First-principles data

At the HSE06 level, K2TaVO6 in Amm2 (-2.25% biaxial strain in the (001) plane, other dimensions held) shows a calculated energy gap of 3.37 eV. According to HSE06, MnFeTiO5 in Cm has a calculated energy gap of 2.13 eV. According to PBE0@PBE, MgCdTe2 in P3m1 has a calculated energy gap of 2.93 eV. At the optB88-vdW level, tetragonal WSi2 in I4/mmm (-1.5% uniaxial strain along [100]) shows a calculated energy gap of 0.00 eV. In experiments on WSi2 (hexagonal, P6222), the band gap is 0.4 eV (film, resistivity vs temperature). At the GGA-PBE level, PdNiAu2Sn4 in P-3m1 (under biaxial strain of +2.4% in the (0001) plane) shows a calculated energy gap of 0.00 eV. According to rev-vdW-DF2, Zn2PBr in P3m1 (fixed Mn2PBr cell) has a calculated energy gap of 0.00 eV. At the HSE06 level, SnSiC2 in P-6m2 shows a calculated energy gap of 1.18 eV. According to LDA (VWN), Sn3S4Se2 in C2/m (C2/m ordering, 39% unlike pairs) has a calculated energy gap of 0.67 eV. According to HSE06, Cd2HgSTe2 in Imm2 (under uniaxial strain of -0.8% in the [001] direction) has a calculated energy gap of 0.68 eV. According to MS2, Cu2TeSe in P-6m2 (-1% biaxial strain in the (0001) plane) has a calculated energy gap of 0.00 eV. At the GGA-PBE level, Zn5Se2Te3 in R3m (ε_biax = +2% in the (10-10) plane, all other strains zero) shows a calculated energy gap of 0.32 eV. At the LDA level, LuCoGa5 in P4/mmm shows a calculated energy gap of 0.00 eV. In the lab, LuCoGa5 (P4/mmm) shows a band gap of 0 eV (a metal, no gap). At the HSE06 level, a sheet of Hf2Zr2Se4Te3S (+1% uniaxial strain along a shortest lattice vector) (remark: doubtful: the step to a band edge, which was taken from another method's bands, may not hold here) shows a calculated energy gap of 0.16 eV. According to GGA-PBEsol, SnGe5Se6 in Pm (under biaxial strain of +0.5% in the (001) plane) has a calculated energy gap of 0.16 eV. According to GGA-PBE, a 2D sheet of MoTe2 (+0.5% in-plane biaxial strain) has a calculated energy gap of 0.97 eV. According to HSE06, a 2D sheet of CdH2O2 has a calculated energy gap of 3.79 eV. At the PW91 level, WMoN in R3m (fixed TaMoN cell) shows a calculated energy gap of 0.00 eV. According to HSE06, SnGeSeTe in R3m has a calculated energy gap of 0.78 eV. According to GW (G₀W₀@LDA), Be2YN2Cl in P-6m2 (fixed Be2ScN2Cl cell) has a calculated energy gap of 2.45 eV. According to HSE06@PBE, a 2D sheet of ZrSnS4 has a calculated energy gap of 1.13 eV. According to GW (G₀W₀@PBE), B3 BeSe has a calculated energy gap of 3.82 eV. As measured, it has a band gap of 4.2 eV. At the HSE03 level, CuBiF4 in R-3m (10 GPa) shows a calculated energy gap of 2.30 eV. At the HSE06@PBE level, LiPO3 in R3m shows a calculated energy gap of 5.06 eV. At the PBEsol0 level, ScInN2 in R-3m (under uniaxial strain of -0.75% in the [0001] direction) shows a calculated energy gap of 3.78 eV. According to PBE+D3(BJ), Cd2HgS3 in P3m1 has a calculated energy gap of 0.44 eV. According to HSE06@PBE, Cs2NaLaCl6 in P4/mmm has a calculated energy gap of 5.33 eV. At the HSE06@PBE level, HfGeO4 in Cmmm (under biaxial strain of -1.6% in the (010) plane) shows a calculated energy gap of 3.69 eV. According to r²SCAN, GeSiO4 in Ima2 (3 GPa) has a calculated energy gap of 4.70 eV. At the GGA-PBE level, Pb2ZrTiO6 in P4mm (under biaxial strain of -3% in the (001) plane) shows a calculated energy gap of 2.44 eV. At the r²SCAN level, Ca2TiSnO6 in Pmm2 (fixed Pb2TiSnO6 cell) shows a calculated energy gap of 3.06 eV. At the GGA-PBEsol level, B4AlNP4 in R3m shows a calculated energy gap of 0.96 eV. At the HSE06 level, HfWN2 in P-3m1 shows a calculated energy gap of 0.00 eV.